{"compound": "Hf2TiSeS5", "space_group": "R-3m", "method": "r²SCAN", "density [g/cm³]": 5.14, "E_compound − E_competing phases [meV atom⁻¹]": 13, "E_coh per atom [eV atom⁻¹]": 5.51, "total DOS at the Fermi energy [per eV per atom]": 0.02}
{"compound": "Cu₃KS₂", "space_group": "C2/m", "method": "r²SCAN", "cell volume per atom [Å³ per atom]": 17.8, "experiment": "volume = 18.23 Å³/atom (diffraction)"}
{"compound": "Zn₄NiPa₂Sb₂", "space_group": "I4/mmm", "method": "the learned potential PET-OMATPES, at its own relaxed structure and not DFT's", "volume after relaxation with a machine learning potential [Å³ per atom]": 20.73, "formation energy ΔEf with structures relaxed and evaluated by a machine-learned interatomic potential [eV atom⁻¹]": -0.318, "energy relative to competing phases from a machine-learning potential at its own optimized geometries [meV atom⁻¹]": 117}
{"compound": "B1 AgBr", "method": "r²SCAN", "density [g/cm³]": 6.44, "E_compound − E_competing phases [meV atom⁻¹]": -54, "E_coh per atom [eV atom⁻¹]": 2.56, "experiment": "density = 6.44 g/cm³ (cubic), cohesive energy = 2.55 eV per atom"}
{"compound": "Li₅O₃H", "space_group": "P2₁/m", "system": "element: Li, temperature: 600, vacancies: 2", "method": "PET-MAD corrected by r2SCAN, by classical dynamics", "remark": "an upper limit", "log10 of the Li tracer diffusion coefficient (or its upper bound) at 600 K with 2% Li vacancies, from MD with a DFT-corrected potential [cm²/s]": -6.57, "log₁₀ σ_Li (ionic, 600 K, 2% of Li sites vacant, value or upper limit) [log₁₀ of S/cm]": -1.16}
{"compound": "InLiO₂", "space_group": "Pna2₁", "method": "r2SCAN+rVV10", "cell volume per atom [Å³ per atom]": 12.5}
{"compound": "H in Mo with 10 ppm Ti at 55 °C", "method": "PBE", "binding energy to the trap [eV]": 0.206}
{"compound": "β-LiPb", "space_group": "Pm-3m", "method": "r²SCAN", "E_form [eV atom⁻¹]": -0.32, "experiment": "formation enthalpy = -61.2 kJ/mol (β-brass type, 298 K)"}
{"compound": "BaYPb", "space_group": "Pnma", "method": "PBE", "cell volume per atom [Å³ per atom]": 37.5}
{"compound": "B-type CoSi₂/Si (doping 2.5 × 10²⁰ cm⁻³)", "method": "Our DFT code (LDA)", "interface separation work (W_sep) [J/m²]": 3.24, "Fermi level depth in the slab's bands [eV]": 0.00, "log10 of ρc for the n-type contact [Ω cm²]": -8.91, "log10 of ρc for the p-type contact [Ω cm²]": -9.01}
{"compound": "Be-ZIF (2-H, 4-Br, 5-Br)", "method": "Our DFT code (PBE-D3)", "RI": 1.579, "LCD [angstrom]": 7.39}
{"compound": "Pa₈ThLa", "space_group": "P4/nmm", "method": "r²SCAN", "density [g/cm³]": 13.82, "E_compound − E_competing phases [meV atom⁻¹]": 51, "E_coh per atom [eV atom⁻¹]": 6.04, "total DOS at the Fermi energy [per eV per atom]": 2.06}
{"compound": "Mo2CBi2", "space_group": "P63/mmc", "method": "r²SCAN", "E_form [eV atom⁻¹]": 0.12}
{"compound": "fourfold Cl beside Sn and Sc in Y2O3 at Δμ(O) = −4 eV", "method": "VASP (PBEsol, Makov-Payne)", "first-electron relaxation energy [eV]": 1.13, "first-electron optical trap depth [eV]": 2.54, "effective U [eV]": -0.390}
{"compound": "PtBa₂", "space_group": "P6₃/mmc", "method": "PBE", "theoretical energy gap [eV]": 0.00}
{"compound": "(Be, Te)-codoped GaAs (10^20.65 and 10^20.05 cm⁻³, respectively) grown at 1000 °C with anion share 0.7 under a hydrogen partial pressure of 10^−1.5 bar and post-annealed at 425 °C", "method": "Our DFT code (r2SCAN)", "log10 of the hole concentration in cm⁻³": 20.52, "log10 of the compensating charge density in e/cm³": 19.22, "log10 of the solubility limit in cm⁻³": 20.81, "μ − μ_sat [eV]": -0.139}
{"compound": "AlIn₂AsSe₃", "space_group": "Cm", "method": "HSE06+D3", "E_form [eV atom⁻¹]": -0.62}
{"compound": "Ac₃Ca", "space_group": "Pm-3m", "method": "PBE", "cell volume per atom [Å³ per atom]": 44.1}
{"compound": "Cr³⁺ center in K₂NaGaF₆ under 1 GPa of external pressure", "method": "embedded-cluster CASCI(3,5) on r2SCAN orbitals", "E(²E) [eV]": 1.964, "E_abs(⁴T_2) [eV]": 1.827, "luminescence energy [eV]": 1.503}
{"compound": "IrGa2", "space_group": "Fm-3m", "system": "(331) surface", "method": "r²SCAN", "E_vac − EF [eV]": 4.55}
{"compound": "NbOF₃", "space_group": "Imm2", "method": "HSE06", "theoretical energy gap [eV]": 5.25}
{"compound": "⅔ OH + ⅓ F on diamond (111) at +1% strain", "method": "PBEsol", "reaction energy for surface grafting [eV per site]": 1.08}
{"compound": "Na3Si5B3O16", "space_group": "P63", "method": "PBEsol", "density [g/cm³]": 2.76}
{"compound": "CaPt", "space_group": "Pm-3m", "system": "(111) surface", "method": "r²SCAN", "specific surface energy [J/m²]": 0.95}
{"compound": "Pt₂La", "space_group": "P6₃/mmc", "method": "r²SCAN", "magnetic moment [μB/atom]": 0.00}
{"compound": "RuLa₂(3 1 0) surface", "space_group": "I4/mcm", "method": "PBE", "E_vac − EF [eV]": 2.59}
{"compound": "rhombohedral PbCsF₃", "system": "element: F, temperature: 800, vacancies: 0", "method": "PET-MAD corrected by r2SCAN, by classical dynamics", "remark": "an upper limit", "log₁₀ of the MD-simulated 800 K F self-diffusivity D* (defect-free lattice, DFT-corrected machine-learning potential, may be an upper limit) [cm²/s]": -6.76, "log F-ion conductivity (or upper bound) of the defect-free crystal at 800 K [log₁₀ of S/cm]": -1.81}
{"compound": "MoS2: monolayer MoS2 with 1 H added and 3 Mo removed, structure 1233b8", "method": "Our DFT code (PBEsol)", "E − E_start [eV]": -0.90}
{"compound": "TlTeF₅", "space_group": "Pnma", "method": "r²SCAN", "cell volume per atom [Å³ per atom]": 17.6, "experiment": "volume = 17.93 Å³/atom (diffraction)"}
{"compound": "ReAlSi", "space_group": "I4mm", "method": "r²SCAN", "magnetic moment [μB/atom]": 0.00}
{"compound": "In2Hf2Nb2N3", "space_group": "R-3m", "method": "r²SCAN", "density [g/cm³]": 10.10, "E_compound − E_competing phases [meV atom⁻¹]": 53, "E_coh per atom [eV atom⁻¹]": 6.12, "total DOS at the Fermi energy [per eV per atom]": 0.27}
{"compound": "Ac₂O₃", "space_group": "P-3m1", "method": "r²SCAN", "E_form [eV atom⁻¹]": -3.60}